DFT (PBEsol) gives Sc2MnS4 (Fd-3m) (remark: not the ground state) a maximum local spin moment of 4.098 μB. Measurements on it find an ordered moment of 5.27 μB (cubic spinel, single crystal, for Mn, 1.38 K, single-crystal neutron diffraction refinement).

DFT (PBEsol) predicts that substitutional As on the S site (As_S) (next to 3 Sn) in monoclinic ZrSn₃S₄Se₄ (#12) (12.5% As-doped) has an electronic density of states near the Fermi level (within about 0.4 eV) of 0.280 states/eV per atom.

HSE06 hybrid DFT predicts that substitutional Sb on the Te site (Sb_Te) (next to 3 Ba, 2 Ca and 1 Sr) in monoclinic Ba₂SrCaTe₄ (#10) (sublattice concentration 1/16) (remark: doubtful: it includes the strain energy of another functional's geometry) has a substitution energy E_sub of 2.61 eV.

DFT (PBEsol) gives Sn substituting for Cu in chalcopyrite CuGaS2 (I-42d) (1 in 8) a substitution energy E_sub of 2.64 eV.